{"compound": "Cu2GeSb2S6", "space_group": "P-42m", "method": "HSE06", "calculated Eg [eV]": 1.70}
{"compound": "IrSF", "space_group": "#105", "method": "r2SCAN+rVV10", "volume per atom [A^3/atom]": 14.5}
{"compound": "HfNbFe3Cu", "space_group": "R3m", "system": "double counting: fixed, bands: r2scan, kelvin: 600", "method": "r2SCAN+DMFT at 600 K with a fixed double counting", "magnetic-ion share of the DMFT DOS at the gap edge where that share is smaller (0 if gapless or if a wide band sets the gap) [%]": 0.00}
{"compound": "carbon dioxide", "space_group": "#205", "system": "(221) face", "method": "r2SCAN+rVV10", "surface energy [J m-2]": 0.14}
{"compound": "LiFeS2", "space_group": "R3m", "method": "r2SCANh", "ΔHf [eV atom⁻¹]": -0.90}
{"compound": "YGaMoO6", "space_group": "P21/c", "method": "r2SCAN", "ΔHf [eV atom⁻¹]": -2.65}
{"compound": "Ti9SnSi2C6", "space_group": "P-3m1", "method": "r2SCAN", "ΔHf [eV atom⁻¹]": -0.90}
{"compound": "La2MnIrN4", "space_group": "#88", "method": "r2SCAN", "volume per atom [A^3/atom]": 14.4}
{"compound": "SrYGaTe4", "space_group": "#62", "method": "r2SCAN", "ΔHf [eV atom⁻¹]": -1.31}
{"compound": "Cr2Si", "space_group": "#157", "method": "r2SCAN", "magnetization M [Bohr magnetons per atom]": 0.08}
{"compound": "Co8Pd", "space_group": "#139", "method": "r2SCAN", "volume per atom [A^3/atom]": 11.4}
{"compound": "AlGeSiTe", "space_group": "#164", "system": "(0001) face", "method": "r2SCAN+rVV10", "surface energy [J m-2]": 0.13}
{"compound": "CoIn2", "space_group": "#70", "method": "r2SCAN", "ΔHf [eV atom⁻¹]": 0.04}
{"compound": "thorium nitride", "space_group": "#194", "method": "r2SCAN", "volume per atom [A^3/atom]": 17.5, "experiment": "ThN (Fm-3m): volume = 17.07 Å³/atom (diffraction)"}
{"compound": "InSi2Sb", "space_group": "#143", "method": "r2SCAN+rVV10", "density ρ [g/cm^3]": 4.53, "decomposition energy ΔEd (compound minus competing phases) [meV atom⁻¹]": 81, "E_coh per atom [eV atom⁻¹]": 3.79, "density of states at the Fermi energy [per eV per atom]": 0.11}
{"compound": "MgBeAl4Si2N8", "space_group": "#1", "system": "(2-30) face", "method": "r2SCAN", "remark": "may be polar", "surface energy [J m-2]": 2.19}
{"compound": "KTl2Fe3O6", "space_group": "#4", "method": "r2SCAN+rVV10", "density ρ [g/cm^3]": 5.77, "decomposition energy ΔEd (compound minus competing phases) [meV atom⁻¹]": 55, "E_coh per atom [eV atom⁻¹]": 4.60}
{"compound": "Na8CdIn6TiS16", "space_group": "#10", "method": "HSE06", "density ρ [g/cm^3]": 3.85, "decomposition energy ΔEd (compound minus competing phases) [meV atom⁻¹]": 25}
{"compound": "β-tellurium(VI) oxide", "method": "r2SCAN", "ε∞ (r2SCAN)": 4.54}
{"compound": "Cu2Ge2O5", "space_group": "#5", "method": "r2SCAN", "density ρ [g/cm^3]": 6.22, "decomposition energy ΔEd (compound minus competing phases) [meV atom⁻¹]": 62, "E_coh per atom [eV atom⁻¹]": 4.63}
{"compound": "K4FeTe3", "space_group": "#15", "method": "r2SCAN", "volume per atom [A^3/atom]": 39.6}
{"compound": "nickel(II) niobate", "space_group": "#136", "method": "r2SCAN+U", "volume per atom [A^3/atom]": 11.3, "experiment": "NiNb2O6 (Pbcn): volume = 11.16 Å³/atom (diffraction)"}
{"compound": "Zr3N4", "space_group": "C2/m", "system": "no spin", "method": "r2SCAN", "density ρ [g/cm^3]": 5.75, "E_coh per atom [eV atom⁻¹]": 6.97, "experiment": "Zr3N4 (phase not stated): density = 5.9 g/cm³"}
{"compound": "neodymium cobalt oxide", "space_group": "#167", "system": "no spin", "method": "r2SCAN+U", "ΔHf [eV atom⁻¹]": -2.50}
{"compound": "GaP3N6", "space_group": "#15", "method": "r2SCAN+rVV10", "ΔHf [eV atom⁻¹]": -0.59}
{"compound": "Cu3RuO5", "space_group": "#10", "method": "r2SCAN", "ΔHf [eV atom⁻¹]": -0.83}
{"compound": "W6C5", "space_group": "P63/mcm", "method": "r2SCAN", "ΔHf [eV atom⁻¹]": -0.07}
{"compound": "SnIr2O7", "space_group": "#71", "method": "r2SCAN+rVV10", "remark": "the magnetic order is undecided", "maximum local moment m_max [μB]": 0.80, "saturation magnetic polarisation Js [T]": 0.19, "magnitude of the spin polarisation P at the Fermi energy [%]": 84, "ferromagnetic stabilization energy relative to the lowest competing magnetic order [meV per magnetic atom]": -1}
{"compound": "MgCdGe2P4", "space_group": "#82", "method": "HSE06", "ΔHf [eV atom⁻¹]": -0.28}
{"compound": "BaCu2O3", "space_group": "#62", "method": "r2SCAN+U", "energy lowering from the most stable collinear to a spiral spin structure [meV per magnetic atom]": 0.3}
{"compound": "Ba3YWAs5", "space_group": "#2", "method": "r2SCAN", "volume per atom [A^3/atom]": 32.4}
{"compound": "Fe9F31", "space_group": "#1", "method": "r2SCAN+U", "ΔHf [eV atom⁻¹]": -2.33}